DFT results

At the LDA level, TiNbN2 (space group P2/m) (+0.8% biaxial strain in the (001) plane) shows an a of 5.303 angstrom, a length of lattice vector b of 3.029 angstrom, a lattice constant c of 7.324 angstrom, a crystallographic density D_x of 7.148 g/cc, an average distance from each atom to its closest neighbor of 2.113 angstrom and a shortest Ti–neighbor distance in the first coordination shell of 2.082 angstrom.
At the GGA-PBEsol level, rhombohedral Ti2Nb3N5 (space group R-3m) (under 20 GPa) shows an a of 2.970 angstrom, a lattice constant c of 37.21 angstrom, a crystallographic density D_x of 7.787 g/cc, an average distance from each atom to its closest neighbor of 2.097 angstrom and a ⟨d⟩ from the Ti site to its 6 NNs of 2.063 angstrom.
At the GGA-PBE level, orthorhombic VWC (space group Pmn2_1) (+0.8% uniaxial deformation along [100]) shows an a of 2.983 angstrom, a length of lattice vector b of 5.157 angstrom, a lattice constant c of 4.607 angstrom, a crystallographic density D_x of 11.57 g/cc, an average distance from each atom to its closest neighbor of 2.053 angstrom and a shortest V–neighbor distance in the first coordination shell of 2.021 angstrom.
At the GGA-PBEsol level, Mn3CoCu2Al6 (space group P4/mmm) (at 10 GPa) shows an a of 2.776 angstrom, a lattice constant c of 18.32 angstrom, a crystallographic density D_x of 6.029 g/cc, an average distance from each atom to its closest neighbor of 2.474 angstrom, a shortest Al–neighbor distance in the first coordination shell of 2.409 angstrom and a distance from aluminum to the furthest atom in its first coordination sphere of 2.793 angstrom.
At the r²SCAN level, monoclinic TiMo7 (space group C2/m) (-2% uniaxial deformation along [001]) shows an a of 5.482 angstrom, a length of lattice vector b of 8.991 angstrom, a lattice constant c of 5.337 angstrom, a crystallographic density D_x of 9.604 g/cc, an average distance from each atom to its closest neighbor of 2.661 angstrom and a shortest Mo–neighbor distance in the first coordination shell of 2.653 angstrom.
At the GGA-PBE level, Tb3Al (space group Pm-3m) shows an a of 4.739 angstrom, a crystallographic density D_x of 7.860 g/cc, an average distance from each atom to its closest neighbor of 3.351 angstrom, a shortest Al–neighbor distance in the first coordination shell of 3.351 angstrom and a distance from aluminum to the furthest atom in its first coordination sphere of 3.351 angstrom.
At the GGA-PBEsol level, trigonal ScInAl2N4 (space group P3m1) shows an a of 3.308 angstrom, a lattice constant c of 10.63 angstrom, a crystallographic density D_x of 4.446 g/cc, an average distance from each atom to its closest neighbor of 1.965 angstrom, a shortest In–neighbor distance in the first coordination shell of 2.094 angstrom and a distance from indium to the furthest atom in its first coordination sphere of 2.202 angstrom.
According to GGA-PBEsol, tetragonal SiGeO4 (space group I4_1md) (-2% uniaxial deformation along [001]) has an a of 6.141 angstrom, a lattice constant c of 5.456 angstrom, a crystallographic density D_x of 5.317 g/cc, an average distance from each atom to its closest neighbor of 1.772 angstrom, a shortest Ge–neighbor distance in the first coordination shell of 1.850 angstrom and a distance from germanium to the furthest atom in its first coordination sphere of 1.896 angstrom.
According to GGA-PBE, hcp cobalt metal has an a of 2.489 angstrom, a lattice constant c of 4.026 angstrom, a crystallographic density D_x of 9.064 g/cc and an average distance from each atom to its closest neighbor of 2.473 angstrom. In the lab, it shows a = 2.51 Å (hcp, 298 K) and a density of 8.85 g/cm³ (hcp, 298 K).
At the GGA-PBE level, trigonal MgCdSSe (space group P3m1) shows an a of 4.210 angstrom, a lattice constant c of 6.868 angstrom, a crystallographic density D_x of 3.903 g/cc, an average distance from each atom to its closest neighbor of 2.553 angstrom, a shortest Cd–neighbor distance in the first coordination shell of 2.570 angstrom and a distance from cadmium to the furthest atom in its first coordination sphere of 2.640 angstrom.
According to PBE+U, double perovskite Ca2FeReO6 has an a of 5.461 angstrom, a length of lattice vector b of 5.723 angstrom, a lattice constant c of 9.440 angstrom and a conventional-cell β of 125.2 deg. In the lab, Ca2FeReO6 (P21/c) shows a = 5.403, b = 5.528 Å (powder, X-ray diffraction, on the paper's own axes).
According to GGA-PBE, cubic ErFe4As12 (space group Im-3) has an a of 8.329 angstrom.